Calculated properties

Formula, Symmetry, System, lab value, Functional, Remark, Result
Ge2STe, Pm, +2% biaxial strain in the (001) plane, -, PBEsol, -, V/N 25 Å^3/atom
BaPbZr2O6, Pmm2, -1% biaxial strain in the (001) plane, -, PBEsol, -, V/N 14 Å^3/atom
NaAuF4, I4/mcm, +1% biaxial strain in the (110) plane, -, PBE, -, strain perpendicular to the (110) plane -0.537 %
AlBNP, P3m1, -1% biaxial strain in the (0001) plane, -, PBE, -, hole effective mass (harmonic mean over directions) 0.397 m0; elastic strain energy 3.274 meV/atom; average in-plane stress (tensile positive) -4.428 GPa
Ta2VMoP4, Pm, -, -, PET-OMat-S (machine-learned potential), -, softest optical mode frequency at q = 0 (negative if unstable) 107.9 1/cm
Nb2Se3, P21/m, -1.2% uniaxial strain along [100], -, r²SCAN, -, DOS near EF (about ±0.2 eV) 0.470 states/eV per atom
CuAlCr4S8, F-43m, -2% biaxial strain in the (111) plane, -, PBE, -, magnetic moment 0.8 Bohr magnetons per atom
WMoS2Se2, Pm, "-4.5% biaxial strain in the (001) plane, other dimensions held", -, SevenNet-l3i5+D3(BJ) (machine-learned potential), -, elastic strain energy 64.16 meV/atom; average in-plane stress (tensile positive) -13.92 GPa
hcp Al, P63/mmc, -2.4% biaxial strain in the (0001) plane, -, SCAN, without LO-TO splitting, maximum zone-center phonon frequency (no LO-TO splitting) 300 1/cm
21R-SiC, R3m, +1.6% biaxial strain in the (0001) plane, "unstrained SiC (6H, P63mc): electron mass 0.69 m_e", PBE, -, electron band mass 0.43 m0
GeTiO3, P4mm, -, -, PBE, -, volumetric mass density 4.224 g cm⁻³; mean nearest-neighbour (NN) spacing 1.914 angstrom; lattice parameter a 3.751 angstrom; c-axis length 4.708 angstrom; average of the 4 shortest interatomic distances from the Ge site 2.204 angstrom
alpha-quartz silica, -, -, volume 12.54 Å³/atom (diffraction), MACE-MPA-0+D3(BJ) (machine-learned potential), -, V/N 13 Å^3/atom
bismuthinite (bismuth sulfide), Pnma, "+2.4% biaxial strain in the (001) plane, other dimensions held", -, r2SCAN+D3(BJ), -, elastic strain energy 7.195 meV/atom; average in-plane stress (tensile positive) 1.854 GPa
CaCu5-type LaCo5, P6/mmm, -, volume 14.96 Å³/atom (diffraction), MACE-MPA-0 (machine-learned potential), -, V/N 15 Å^3/atom
ScInGaN3, C2/c, -, -, PBEsol0, -, computed electronic band gap 3.3 eV
δ-TiCu, P4/mmm, -, -, PBE, -, DOS near EF (about ±0.2 eV) 1.133 states/eV per atom; avg. Fermi velocity vF 4.040 10⁵ m/s